Simulation summary

Experiment gives unstrained KH2PO3S (Cm) a volume of 14.40 Å³/atom (293 K, diffraction). We ran PBEsol on KH<sub>2</sub>PO<sub>3</sub>S (Cm, monoclinic) (biaxially strained by +2% in the (100) plane) and found that its volume is 14.4 Å³ per atom.

When ordered In<sub>0.25</sub>Ga<sub>0.75</sub>Te (P3m1, trigonal) is calculated with PET-OMAD-S+D3(BJ) (machine-learned potential), the volume is 29.0 Å³ per atom.

We ran GFN1-xTB (tight binding) on ordered In₀.₂₅Ga₀.₂₅Al₀.₅P (Cm, monoclinic) ((001) in-plane biaxial strain of -1.5%) and found that its volume is 22.3 Å³ per atom.

When Ba<sub>2</sub>CuS<sub>3</sub> (P-6, hexagonal) (pressurized to 3 GPa) is calculated with CHGNet 0.3.0 (machine-learned potential), the volume is 32.5 Å³ per atom.

When MgCdZn<sub>2</sub>O<sub>4</sub> (R3m, rhombohedral) (biaxially strained by -1.5% in the (0001) plane) is calculated with PBE, the volume is 13.1 Å³ per atom.

Experimentally, unstrained LiC (Immm) has a volume of 11.99 Å³/atom (diffraction). When LiC (Immm) (+3% biaxial strain in the (010) plane) is calculated with PBEsol+D3(BJ), the volume is 11.5 Å³ per atom.

Experimentally, unstrained Ba2H3NO6 (P-62m) has a volume of 13.09 Å³/atom (150 K, diffraction). When Ba<sub>2</sub>H<sub>3</sub>NO<sub>6</sub> (P-62m, hexagonal) (+1% axial strain in the [0001] direction) is calculated with PBEsol, the volume is 12.9 Å³ per atom.

We ran MACE-MPA-0 (machine-learned potential) on Ti3NbSi2Ge2 (Pmmm) and found that its volume is 15.8 Å³ per atom.